Task: estimate the HSE06 hybrid DFT result for a neutral Ge-site vacancy (site 12 of 14) in ordered Ge0.875Si0.125 (Pm, no. 6) (64-atom cell).
Answer: theoretical E_gap (HOMO-LUMO) 0.000 eV

Q: What does MACE-MPA-0 (machine-learned potential) give for Sc3Se2S (001) (Immm, no. 71) (17.1 Å film)?
A: The surface energy is 0.59 J m-2.

Task: estimate the HSE06 hybrid DFT result for Zn replacing Ga (site 4 of 4) in ordered Ga0.8Al0.2P0.8Sb0.2 (Cm, no. 8) (1 in 12).
Answer: theoretical widest gap in the density of states around EF 1.137 eV and theoretical E_gap (HOMO-LUMO) 0.000 eV

Q: What does HSE06 hybrid DFT give for RbTlI2 (10-10) (R-3m, no. 166) (7.2 Å film)?
A: The surface energy is 0.16 J m-2.

Task: estimate the LC-ωPBE result for H replacing O (4-fold site) in hexagonal La2O3 (P-3m1, no. 164) (1 in 27).
Answer: theoretical widest gap in the density of states around EF 6.027 eV and maximum atom-resolved spin moment 0.067 μB
Experimentally, undoped La2O3 (P-3m1) has a band gap of 5.5 eV (optical edge).

Q: What does N12 give for Sb substituting for Te (site 3 of 6) in Cd4Hg3SeTe6 (P1) (1 in 12) (remark: doubtful: it includes the strain energy of another functional's geometry)?
A: The substitution energy E_sub is 1.39 eV.

Task: estimate the r2SCAN meta-GGA result for a neutral Na-site vacancy (8-fold site) in Na2PtTe2 (Cmc2_1, no. 36) (30-atom cell).
Answer: average outward displacement of the defect's nearest neighbors 0.020 angstrom and displacement d_max of the most displaced host atom 0.175 angstrom

Task: estimate the r2SCAN meta-GGA result for VO2 (110) (Cmcm, no. 63) (14.0 Å film).
Answer: conduction band minimum below the vacuum level 4.31 eV

Task: estimate the SOGGA result for Pb replacing Ni in NiO (R-3m, no. 166) (1 in 14).
Answer: theoretical E_gap (HOMO-LUMO) 0.067 eV

Q: What does r2SCAN meta-GGA give for a neutral In-site vacancy in Na3AuIn2 (Fd-3m, no. 227) (24-atom cell, from the pure elements)?
A: The E_f is 1.13 eV.

Task: estimate the r2SCAN meta-GGA result for LaScNi2Sn2 (10-10) (P-3m1, no. 164) (11.5 Å film).
Answer: N(E) within ~0.2 eV of EF 0.755 states/eV per atom

Q: What does r2SCAN+rVV10 give for Ti3Ni2 (110) (P4/mmm, no. 123) (6.3 Å film) (remark: doubtful)?
A: The N(E) within ~0.2 eV of EF is 1.209 states/eV per atom.

Q: What does DFT (PBEsol) give for Lu4Te3S2O2 (C2, no. 5)?
A: The formation energy from the elements is -1.98 eV atom⁻¹.

Q: What does DFT (PBEsol) give for Rb2SrSnTe4 (I-42m, no. 121)?
A: The min. optical phonon freq. at Γ (imag. as negative) is 43.96 cm⁻¹.

Task: estimate the r2SCAN meta-GGA result for IrPTe (010) (Pmn2_1, no. 31) (19.6 Å film).
Answer: surface energy 1.31 J m-2

Task: estimate the AM05 result for Ta replacing Zr in zircon (ZrSiO4) (1 in 8).
Answer: total magnetic moment per cell 0.999 μB and maximum atom-resolved spin moment 0.693 μB

Task: estimate the DFT (PBEsol) result for FeIr2Pd (11-20) (R-3m, no. 166) (4.0 Å film).
Answer: net magnetization 0.67 Bohr magnetons per atom

Task: estimate the r2SCAN meta-GGA result for neutral Hf on the Ta site in Hf2TaS5Te (P3m1, no. 156) (36-atom cell) (remark: doubtful).
Answer: N(E) within ~0.4 eV of EF 0.304 states/eV per atom

Task: estimate the DFT (PBEsol) result for ordered Ag4In0.5Ga0.5SnSb2 (Fmm2, no. 42).
Answer: ρ 8.862 g/cm3, mean distance to the closest neighbouring atom 2.945 angstrom, unit-cell parameter a 8.571 angstrom, unit cell dimension b 8.696 angstrom, unit-cell parameter c 17.82 angstrom and mean bond length at the In site for 12-fold coordination 3.180 angstrom

Q: What does N12-SX give for MgBe2Zn2S5 (11-20) (R3m, no. 160) (3.7 Å film)?
A: The theoretical band gap is 4.50 eV.

Q: What does DFT (PBEsol) give for AlGaN2 (P3m1)?
A: The theoretical widest gap in the density of states around EF is 2.729 eV and the theoretical E_gap (HOMO-LUMO) is 2.729 eV.

Q: What does mBEEF give for neutral interstitial H in Ba3Pd4Au4 (I-42m, no. 121) (33-atom cell, from the pure elements) (remark: doubtful: it includes the strain energy of another functional's geometry)?
A: The E_f is 0.06 eV.

Q: What does MS-B86bl give for L10 VRh (101) (8.7 Å film)?
A: The surface energy is 2.51 J m-2.

Task: estimate the HSE06 hybrid DFT result for Y2Hf2Ir3 (10-11) (R-3m, no. 166) (7.8 Å film) (remark: doubtful: it includes the strain energy of another functional's geometry).
Answer: surface energy 1.98 J m-2